## cadmium zinc chloride Cd2ZnCl6 (C2/m)
PET-OMat-S+D3(BJ) (machine-learned potential) results
lowest optical-branch frequency at the BZ center (negative for an imaginary mode): 36.36 1/cm

## SiC (R-3m)
SevenNet-0 (machine-learned potential) results
lowest optical-branch frequency at the BZ center (negative for an imaginary mode): 211.5 1/cm

## HCdOBr (P6_3mc)
PBE results
lowest optical-branch frequency at the BZ center (negative for an imaginary mode): 17.19 1/cm
mean high-frequency relative permittivity: 3.990
n_avg (long-wavelength limit, mean over directions): 1.998

## ordered Si0.125Ge0.875 (P-43m)
PBE results
lowest optical-branch frequency at the BZ center (negative for an imaginary mode): 74.14 1/cm

## sodium bismuth titanium oxide NaBiTi2O6 (R3), under uniaxial strain of +0.8% in the [0001] direction
r2SCAN results
lowest optical-branch frequency at the BZ center (negative for an imaginary mode): 92.81 1/cm
mean high-frequency relative permittivity: 5.864
n_avg (long-wavelength limit, mean over directions): 2.422
birefringence (n_e − n_o): -0.221
experiment: NaBiTi2O6 (alloy, R3c): refractive index = 2.321 (film, transmission fringes)

## HfV2Si3 (Cmmm)
PET-OMAD-S (machine-learned potential) results
lowest optical-branch frequency at the BZ center (negative for an imaginary mode): 31.06 1/cm

## HfTiRuN3 (P3m1)
PET-OMAD-S (machine-learned potential) results
lowest optical-branch frequency at the BZ center (negative for an imaginary mode): 115.1 1/cm

## GaAlP2 (Cm)
PBEsol results
lowest optical-branch frequency at the BZ center (negative for an imaginary mode): 82.29 1/cm
mean high-frequency relative permittivity: 9.427
n_avg (long-wavelength limit, mean over directions): 3.070

## HfTi3CP3 (R3m)
PET-MAD-S 1.6 (machine-learned potential) results
lowest optical-branch frequency at the BZ center (negative for an imaginary mode): 104.5 1/cm

## iron manganese boride FeMnB2 (Amm2)
SevenNet-0 (machine-learned potential) results
lowest optical-branch frequency at the BZ center (negative for an imaginary mode): 204.8 1/cm

## lithium bismuth hydride LiBiH6 (R-3)
AM05 results
lowest optical-branch frequency at the BZ center (negative for an imaginary mode): 210.6 1/cm

## HgCd2STe2 (P3m1)
PBE results
lowest optical-branch frequency at the BZ center (negative for an imaginary mode): 21.55 1/cm